compound, symmetry, case, measured, theory, remark, result
CoRhCuGe, F-43m, -, -, r²SCAN + SOC, -, magnetic anisotropy energy density 0.028 MJ/m³; magnetic anisotropy ΔE 0.0089 meV per magnetic atom
Pd(SO₄)₂, C2/m, at 300 K, -, r²SCAN+rVV10, -, lattice thermal conductivity κL in the a direction 2.0 W/(m·K); phonon thermal conductivity along b 0.74 W/(m·K); lattice part of the thermal conductivity along c 17 W/(m·K)
Mg₃WO₆, R3̄, "vacant W site (Vac_W), site 3b at 0 0 0.5, in the growth that favours it most", -, r²SCAN with HSE06 band edges, -, ΔEf(q = +4) with the Fermi energy at the VBM 2.11 eV; ΔEf(q = +3) with the Fermi energy at the VBM 3.18 eV; ΔEf(q = +1) with the Fermi energy at the VBM 7.30 eV; ΔEf(q = -1) with the Fermi energy at the VBM 11.00 eV; ΔEf(q = -2) with the Fermi energy at the VBM 13.13 eV; ΔEf(q = -3) with the Fermi energy at the VBM 16.40 eV
monolayer Bi2Se3 on Pt3Sn(111), -, -, -, r²SCAN+rVV10 with HSE06 band edges, "this method failed a lab check: a barrier's change between two contacts, against spectra", n-type Schottky barrier height -0.648 eV
CuHg₂AlTe₄, Pmn2₁, La substituting for Hg (La_Hg), -, DFT-HSE06, -, ε(-/+) − Ev 0.90 eV; Ec − ε(-/+) 0.11 eV
NaHgBi, F4̄3m, -, -, r²SCAN+rVV10, -, N(EF) with SOC 0.11 per eV per atom
AlVO₄, P1̄, "Mo substituting for vanadium (Mo_V), site 2i at 0.48 0.2 0.38, in the growth that favours it most", -, r²SCAN with HSE06 band edges, further charges may be stable, ΔEf(q = +1) with the Fermi energy at the VBM -2.55 eV
BaYCuTe₃, Cmcm, "vacant Te site (Vac_Te), site 8f at 0 0.36 0.56", -, DD-RSH-CAM, further charges may be stable, ε(0/2+) − Ev 0.98 eV; Ec − ε(0/2+) 0.38 eV
OsTe2, Pa-3, 189Os Mössbauer spectrum, -, DFT-r2SCAN, -, Os quadrupole coupling constant -7.85 mm/s; main component Vzz of the EFG tensor at Os -11.0 ×10²¹ V/m²; osmium electric field gradient (EFG) asymmetry parameter 0.00
barium tetragermanate-type BaSi₄O₉, P321, "O interstitial (Oᵢ), in the growth that favours it most", -, r²SCAN with HSE06 band edges, -, ΔEf(q = +2) with the Fermi energy at the VBM 0.90 eV
TiMnNi2Pt2Al2, P-4m2, -, -, r²SCAN + SOC, -, magnetic anisotropy energy density -3.53 MJ/m³; magnetic anisotropy ΔE -2.4 meV per magnetic atom
Ba₅Ta₂O₉(O₂), C2/c, holes, -, HSE06 + SOC, -, thermoelectric power at 900 K and a carrier density of 1e+18 cm⁻³ 727 uV/K; thermoelectric power at 900 K and a carrier density of 1e+19 cm⁻³ 529 uV/K; thermoelectric power at 900 K and a carrier density of 1e+20 cm⁻³ 330 uV/K; thermoelectric power at 900 K and a carrier density of 1e+21 cm⁻³ 123 uV/K
cuprite Cu₂O (110)/cubic CoCr₂O₄ (110) junction, -, -, -, r²SCAN+rVV10, -, W_sep 1.37 J/m2; interface dipole barrier 0.00 eV
YFe₂P₂, I4/mmm, -, -, r²SCAN + SOC, -, magnetic anisotropy energy density 0.22 MJ/m³; magnetic anisotropy ΔE 0.048 meV per magnetic atom
Sr₂PtAuN, P4/mmm, Au-197 Moessbauer spectrometry, -, DFT-r2SCAN, -, nuclear quadrupole splitting of Au -1.06 mm/s; main component Vzz of the EFG tensor at Au -9.97 ×10²¹ V/m²; gold electric field gradient (EFG) asymmetry parameter 0.00
CoMnO3, C2/m, -, CoMnO3 (R-3): Curie temperature = 391 K, DFT-r2SCAN, -, Curie point temperature 330 K; TMF 532 K; width of the magnon spectrum 109 meV
2H-MoS2, P63/mmc, Ta on Mo's site next to interstitial H, -, DFT-HSE06, -, binding energy for Fermi level at the valence band maximum (energy released on pairing) 0.52 eV; binding energy for Fermi level in the middle of the gap (energy released on pairing) 0.52 eV; binding energy for Fermi level at the conduction band minimum (energy released on pairing) -0.08 eV
La₂BiCuS₅, Pnma, -, -, DFT-r2SCAN, -, hole polaron effective mass 1.9 m_e
Pd₂AuGa₄, C2/m, -, -, DFT-r2SCAN, -, main component Vzz of the EFG tensor at Au -31.4 ×10²¹ V/m²; gold electric field gradient (EFG) asymmetry parameter 0.54
LaInGeS4, P21, Ge vacancy, -, r²SCAN+rVV10 with HSE06 band edges, -, number of singly occupied orbitals in the +1 charge state 1
Mg₃₀CoMnO₃₂, P4/mmm, -, -, DFT-r2SCAN, -, spin wave stiffness D 9.6 meV Å²; exchange stiffness 0.01 pJ/m
Zr₂RuPtSb₂, I4̄2d, -, -, r²SCAN + SOC, "The undoped crystal's own electrons and holes change the coefficient by 10 μV/K or more up to 10¹⁸ per cm³ at 900 K, and the second set's often at heavier doping and lower temperature too. Those values hang on the gap, and on giving electrons and holes the same relaxation time. HSE06 gives these bands a gap of 1.59 eV", Seebeck tensor component Saa at 600 K without doping 118 uV/K
SrPtN, P4/mmm, -, -, DFT-r2SCAN, -, VLT (10 nm film) 53 %
Zn₃MnSe₄, P4̄3m, -, -, r²SCAN + SOC, -, local orbital moment on Mn for spin quantisation along the a axis 0.012 Bohr magnetons; Mn orbital magnetic moment (spin quantization axis along b) 0.012 Bohr magnetons
BaSrAuGeSi₂, Fmmm, -, -, DFT-r2SCAN, -, main component Vzz of the EFG tensor at Au 35.7 ×10²¹ V/m²; gold electric field gradient (EFG) asymmetry parameter 0.65; absolute value of the nuclear quadrupole coupling constant of gold 472 MHz; max. NQR freq. (Au) 252 MHz
TiIrGe, Pnma, 193Ir Mössbauer spectrum, -, DFT-r2SCAN, -, nuclear quadrupole splitting of Ir -0.99 mm/s; main component Vzz of the EFG tensor at Ir -6.08 ×10²¹ V/m²; iridium electric field gradient (EFG) asymmetry parameter 0.61
Ca₅Si₂Bi₂, Cmce, -, -, r²SCAN+rVV10, -, ΔEf -0.76 eV/atom
Ca₂PtSi₃, Fmmm, -, -, DFT-r2SCAN, -, main component Vzz of the EFG tensor at Pt 41.3 ×10²¹ V/m²; platinum electric field gradient (EFG) asymmetry parameter 0.01
SrZnSi, P6₃/mmc, holes, -, HSE06 + SOC, -, thermoelectric power at 900 K and a carrier density of 1e+19 cm⁻³ 3 uV/K
Cs₂TlTa₆Cl₁₈, R3̄, -, -, r²SCAN+rVV10, -, energy above the hull (EAH) 0.0 meV/atom; cohesive energy Ec 4.58 eV/atom; calculated density 5.21 g/cm3; E_form (SOC) -1.695 eV/atom
BaCaGaF₇, P2/c, electron transport, -, HSE06 + SOC, -, thermoelectric power at 600 K and a carrier density of 1e+18 cm⁻³ -506 uV/K; thermoelectric power at 600 K and a carrier density of 1e+19 cm⁻³ -310 uV/K; thermoelectric power at 600 K and a carrier density of 1e+20 cm⁻³ -133 uV/K
SrGaF6, Fm-3m, -, -, DFT-r2SCAN, -, spin wave stiffness D 287 meV Å²; exchange stiffness 0.73 pJ/m